Simulation summary

* ZrSe (#109): r2SCAN+rVV10 cell volume per atom 20.0 Å3/atom
* Cu6TaO8Cl (#225), (331) surface: r2SCAN+U+rVV10 (remark: may be polar) γ_surf 1.20 J m-2
* emplectite BiCuS2: r2SCAN+rVV10 shear modulus μ 27 GPa, elastic modulus (E) 70 GPa
* GaAl3O6 (#146): r²SCAN formation energy per atom -3.00 eV per atom
* Rb2UO4 (#139): r2SCAN+U magnetic moment 0.00 μ_B/atom
* GaGeSe (#166): r2SCAN+rVV10 cell volume per atom 24.1 Å3/atom
* ThTaN3 (#62): GGA-PBEsol formation energy per atom -1.57 eV per atom
* SrLa2Se4 (I-42d), K on Sr's site: r2SCAN, against HSE06's band edges acceptor level position above Ev 0.41 eV, deepest defect transition level, from the nearer of the VBM and CBM 0.41 eV, photon energy ħω_max at the maximum of the defect emission band 1.53 eV, defect capture barrier Eb (classical) 0.81 eV
* Ga2Ir3Se4 (#14), (101) surface: r²SCAN γ_surf 1.01 J m-2
* wolframite InNbO4: r2SCANh computed minimum direct band gap 4.79 eV, ρ_calc 6.28 g/cm3
* Ni7Si (#225): r²SCAN B0 224 GPa
* Ac2CoSi (#164): r2SCAN+rVV10 ρ_calc 7.63 g/cm3, energy relative to competing phases 70 meV atom⁻¹, cohesion energy 4.71 eV per atom, D(EF) 0.66 per eV per atom
* Sr8Ti7GeO24 (#221): r²SCAN ρ_calc 5.25 g/cm3, cohesion energy 6.31 eV per atom
* RbNbSe2 (P63/mmc): r2SCAN+rVV10 shear modulus μ 41 GPa, elastic modulus (E) 102 GPa
* Ni37MnO38 (R-3), neutral Ni vacancy: r2SCAN+U vacancy-induced change in total magnetic moment 0.00 μB
* Na2Hf6N7 (#166): r2SCAN+rVV10 formation energy per atom -1.63 eV per atom
* CsK7Si8 (#195): r2SCAN+rVV10 magnetic moment 0.00 μ_B/atom
* YAu3Sc2O6 (P63/mcm): HSE formation energy per atom -2.31 eV per atom
* BaCuScS3 (#63): r²SCAN computed energy band gap 1.06 eV [measured: optical gap = 2.06 eV (at an unstated temperature, by diffuse reflectance, on a powder)]
* Mg2CdS3 (#36): HSE computed minimum direct band gap 3.75 eV, bandgap calculated with spin–orbit coupling (SOC) 3.73 eV
* Zr3AsS4 (R-3m): r²SCAN cell volume per atom 23.1 Å3/atom
* Ca4Cd2As2Se3 (#164): G0W0 from r2SCAN (with r2SCAN's spin-orbit coupling added) computed min. direct gap (G0W0, incl. SOC) 2.21 eV, computed minimum direct gap minus fundamental gap from G0W0 with spin-orbit coupling 0.00 eV
* SbSeBr (Pnma), (001) surface: r2SCAN+D4 γ_surf 0.23 J m-2
* BeZnGe2As4 (Pc), (230) surface: r²SCAN γ_surf 0.81 J m-2
* Nd2O3 (#167): HSE (remark: 4f moments left out) magnetic moment 0.00 μ_B/atom
* AlAsO4 (#109): r²SCAN ρ_calc 5.12 g/cm3, energy relative to competing phases 22 meV atom⁻¹, cohesion energy 5.12 eV per atom [measured: AlAsO4 (alarsite, P3121): density = 3.32 g/cm³]
* Bi6SeO12 (#148): r²SCAN cell volume per atom 15.1 Å3/atom
* NiRh3Si4 (#146): r²SCAN shear modulus μ 87 GPa, elastic modulus (E) 233 GPa
* Nb3V7O20 (#8): r²SCAN cell volume per atom 10.5 Å3/atom
* CaLaAlHfO6 (P21): r²SCAN formation energy per atom -3.60 eV per atom
* GeTe3 (Pmm2): HSE computed energy band gap 0.00 eV
* Ni8Zn3Si13 (R-3): r²SCAN formation energy per atom -0.36 eV per atom